DFT results

compound & space group & system & functional & remark & result & measured \\
\hline
hexagonal NaYPt$_2$As$_2$ & P6$_3$/mmc & spin-paired calculation & r²SCAN & - & volume 21.0 Å³ per atom & - \\
monoclinic LiVMoO$_6$ & Cm & - & PBE & - & net moment 0.00 μB per atom & - \\
tetragonal SrZnAl$_2$Ge & I4mm & - & r²SCAN & - & volume 20.5 Å³ per atom & - \\
orthorhombic K$_2$PdSe$_2$ & Immm & - & r²SCAN+rVV10 & - & density 4.30 g/cm³; energy above competing phases -63 meV/atom; cohesive energy 3.39 eV/atom & - \\
cubic TiFe$_4$P$_{12}$ & Im$\bar{3}$ & - & r²SCAN & - & net moment 0.01 μB per atom & - \\
LiFeAs & P-62m & - & PBE & - & density 5.22 g/cm³; energy above competing phases 123 meV/atom; cohesive energy 3.50 eV/atom; states at Fermi level 0.49 per eV per atom & - \\
rhombohedral Ba$_3$Y$_4$O$_9$ & R32 & - & HSE06 & - & calculated band gap 4.79 eV & Ba3Y4O9 (R3): band gap 5.59 eV (powder, diffuse reflectance) \\
PbCl2·2H2O & P21 & - & r²SCAN+rVV10 & - & calculated band gap 4.14 eV & - \\
cubic Cs$_2$LiBiF$_6$ & Fm$\bar{3}$m & gap: HSE06, wavelength: 589, thickness: 500 & r²SCAN with independent particles and HSE06's gap, at 589 nm & - & refractive index at 589 nm, if that lies below the direct gap 1.65; birefringence at 589 nm, if that lies below the direct gap 0.000 & - \\
Hf2Sn3Ta2O12 & R3m & - & r²SCAN+rVV10 & - & volume 14.1 Å³ per atom & - \\
AuBr$_{2}$Cs & I4/mcm & - & r²SCAN+rVV10 & - & shear modulus 5 GPa; Young's modulus 14 GPa & - \\
La2Mn2SiO7 & P-421m & double counting: following, kelvin: 600 & PBEsol+DMFT at 600 K & - & magnetic ions' share of the states at the poorer edge of the gap by DMFT, taken as 0 if there is no gap or a wide band sets it 39 % & - \\
trigonal CrNbI$_6$ & P$\bar{3}$1m & - & r²SCAN+rVV10 & - & calculated band gap 0.15 eV & - \\
alpha-tin(II) telluride & - & - & r²SCAN+rVV10 & - & net moment 0.00 μB per atom & - \\
NiPdPt2S4 & Cmmm & - & r²SCAN+rVV10, under hydrostatic pressure & - & bulk modulus under hydrostatic pressure 125 GPa & - \\
Nb3Se2I4 & Cc & - & r²SCAN+rVV10 & - & largest altermagnetic splitting 0.17 eV; mean altermagnetic splitting 0.049 eV; lead of the best altermagnetic order over the best other 0.8 meV per magnetic atom & - \\
trigonal Pb$_2$CdBr$_6$ & P$\bar{3}$ & - & optB86b-vdW & - & energy of formation -0.88 eV per atom & - \\
KMnCrF6 & F-43m & - & r²SCAN & - & net moment 0.89 μB per atom & - \\
MgNiSi & P4/nmm & - & r²SCAN & - & density 4.14 g/cm³; energy above competing phases 45 meV/atom; cohesive energy 4.06 eV/atom; states at Fermi level 0.49 per eV per atom & - \\
WMo2Si6 & C222 & - & r²SCAN & - & shear modulus 165.8 GPa; Young's modulus 400 GPa & - \\
trigonal ZnMnS$_2$ & P3m1 & - & HSE06+D3 & - & volume 20.2 Å³ per atom & - \\
SmCuO2 & R-3m & - & HSE06 & 4f levels left out & calculated least direct gap 3.93 eV & - \\
orthorhombic vanadium antimonide (VSb) & Pnma & - & PBEsol & - & energy of formation -0.11 eV per atom & - \\
UO3 & P2/m & - & r²SCAN & - & volume 18.5 Å³ per atom & UO3 (Pm-3m): volume 18.06 Å³/atom (diffraction) \\